Compound  Symmetry  Case  Theory  Remark  Result  experimental value
orthorhombic R-13 (CClF3)  #36  -  BLYP+D3(BJ)  -  volume 15.3 Å³ per atom  -
rhombohedral SrHfP2  #166  -  DFT-LDA  -  volume 21.4 Å³ per atom  -
orthorhombic Mo2Ru3Ir2Rh  #38  -  r2SCAN meta-GGA  -  formation energy -0.25 eV per atom  -
orthorhombic elemental selenium (Se)  #63  -  optB88-vdW  without LO-TO splitting  highest zone-center phonon 355 cm⁻¹  Se (trigonal, P3121): highest zone-centre phonon 233 cm⁻¹ (vibrational spectroscopy)
cubic NbRhCu4  #216  at 3 GPa  HSE12  -  volume 12.5 Å³ per atom  -
zinc-blende mercury(II) selenide  #216  -  DFT (PBEsol)  without LO-TO splitting  highest zone-center phonon 123 cm⁻¹  highest zone-centre phonon 132 cm⁻¹ (far-infrared reflectivity)
rhombohedral Mn5Si  #155  -  HISS  -  magnetic moment 3.51 μB per atom  -
cubic PtCu  #221  -  AM05  -  density of states within about 0.2 eV of the Fermi level 1.263 states/eV per atom; mean Fermi velocity 2.976 10⁵ m/s  -